{"formula": "ordered NiGe0.5Si0.5", "sg": "Pmn21, No. 31", "case": "uniaxial [001] strain of +1.2%", "xc": "PET-OMat-S (machine-learned potential)", "volume [Å³ per atom]": 12.9}
{"formula": "FeBiLaScO6", "sg": "R3, No. 146", "case": "(0001) in-plane biaxial strain of +2.4%", "xc": "DFT-PBEsol", "volume [Å³ per atom]": 13.1}
{"formula": "HT-clinoenstatite MgSiO3", "xc": "PET-OMAD-S (machine-learned potential)", "volume [Å³ per atom]": 10.9, "observed": "MgSiO3 (Pbca): volume 10.41 Å³/atom (diffraction)"}
{"formula": "TiScC2", "sg": "R-3m, No. 166", "xc": "DFT-PBEsol", "volume [Å³ per atom]": 11.0}